L21 Co2FeAl
functional: GGA-PBE
bulk modulus: 189 GPa

Na2Nb2O3Te3 in R3m
functional: GGA-PBE
volume: 21.5 Å³/atom

EuAl2Ge in Pnma, orthorhombic
functional: PBE+U
volume: 22.5 Å³/atom

CrB in Cmcm, orthorhombic
functional: r²SCAN
density of states within about 0.2 eV of the Fermi level: 0.614 states/eV per atom
mean Fermi velocity: 3.584 10⁵ m/s

Sc2GaAlO6 in R3, rhombohedral
functional: GGA-PBEsol
mean electron mass: 2.22 m_e

Hf2TiZrO8 in P2/m, monoclinic
functional: GGA-PBE
calculated band gap: 2.25 eV

SnSi3C4 in P3m1
functional: LDA
volume: 11.3 Å³/atom

tetragonal LaC2 in I4/mmm, tetragonal, at 8 GPa
functional: GGA-PBEsol
resistivity times mean free path, ρλ (in the basal plane): 13.52 10⁻¹⁶ Ω m²
resistivity times mean free path, ρλ (along c): 9.363 10⁻¹⁶ Ω m²

HfWCN in P3m1, trigonal
functional: LAK
remark: doubtful: it includes the strain energy of another functional's geometry
energy of formation: -0.65 eV/atom

Mg2CuZnO4 in P4mm, tetragonal
functional: MACE-MPA-0 (machine-learned potential)
elastic constant C44: 85.88 GPa

SnSrHf2O6 in Amm2, orthorhombic
functional: SevenNet-l3i5 (machine-learned potential)
lowest optical phonon at the zone centre (negative if imaginary): -106.0 cm⁻¹

Cd2ZnS2Se in I-4m2, tetragonal, -0.5% biaxial strain in the (001) plane
functional: GGA-PBEsol
remark: without LO-TO splitting
top optical phonon: 297 cm-1

Sr2NiMoSe6 in Fm-3m, cubic
functional: GGA-PBEsol
volume: 23.1 Å³/atom

Pd5Ni3 in Cmm2, orthorhombic
functional: EAM (force field)
lowest optical phonon at the zone centre (negative if imaginary): 78.16 cm⁻¹

SnCdSSe, two-dimensional (2D) nanosheet
functional: LDA
remark: without LO-TO splitting
top optical phonon: 252 cm-1

TaAl2 in P6222, hexagonal, at 16 GPa
functional: GGA-PBEsol
lattice constant a: 4.796 Å
lattice constant c: 6.750 Å
density: 8.703 g/cm³
mean distance to the nearest neighbour: 2.635 Å
shortest distance from Ta to its first shell of neighbours: 2.635 Å
longest distance from Ta to its first shell of neighbours: 2.783 Å

ordered W0.5Mo0.5Se2 in Pmmn, orthorhombic, +1% uniaxial strain along [010]
functional: GW (G₀W₀@PBEsol)
calculated smallest direct gap: 1.390 eV
experimental value: unstrained W0.5Mo0.5Se2 (alloy, P63/mmc): smallest direct gap = 1.6 eV (80 K, reflectance)

ordered Sn0.5Ge0.5O2 in P-421m, tetragonal
functional: GGA-PBE
remark: doubtful
mean electronic relative permittivity: 4.856
long-wavelength refractive index (mean over directions): 2.204

WVSe3Te in P3m1
functional: r²SCAN
density of states within about 0.4 eV of the Fermi level: 0.196 states/eV per atom
spin polarisation near the Fermi level: -6.15 %
largest spin moment on one atom: 1.117 μB

Fe2Rh3Ge3 in Pbam, orthorhombic
functional: GGA-PBE
largest spin moment on one atom: 1.820 μB

ordered Cd0.25Zn0.75Te in P3m1, trigonal, +2.4% biaxial strain in the (0001) plane, other dimensions held
functional: GGA-PBEsol
remark: without LO-TO splitting
top optical phonon: 183 cm-1

PbPdS2 in Imma, at 2 GPa
functional: r²SCAN
remark: doubtful: the k-points may have missed a band edge, or a crossing of bands
calculated band gap: 0.38 eV

ordered In0.5Ga0.5N in P4/mmm, tetragonal
functional: MACE-MPA-0 (machine-learned potential)
shear modulus (Hill average): 105.5 GPa
Young's modulus (Hill average): 265.7 GPa
elastic constant C11: 335.0 GPa
elastic constant C12: 73.77 GPa
elastic constant C13: 133.8 GPa
elastic constant C33: 301.1 GPa

HfTi4C2N3 in R3m, +0.5% biaxial strain in the (0001) plane
functional: r²SCAN
lattice constant a: 3.093 Å
lattice constant c: 37.37 Å
density: 7.018 g/cm³
mean distance to the nearest neighbour: 2.159 Å
shortest distance from Ti to its first shell of neighbours: 2.132 Å
longest distance from Ti to its first shell of neighbours: 2.196 Å